DFT results

## ScNbP2Br2 (Pm)
PBE+D3(BJ) results
mean atomic volume: 22.7 A^3/atom

## Hg2GeSe4 (I-4), +1.5% biaxial strain in the (100) plane
HSE06@PBE results
theoretical energy band gap: 1.14 eV
experimental value: unstrained Hg2GeSe4 (I-4): optical gap = 1.17 eV (at an unstated temperature, by diffuse reflectance)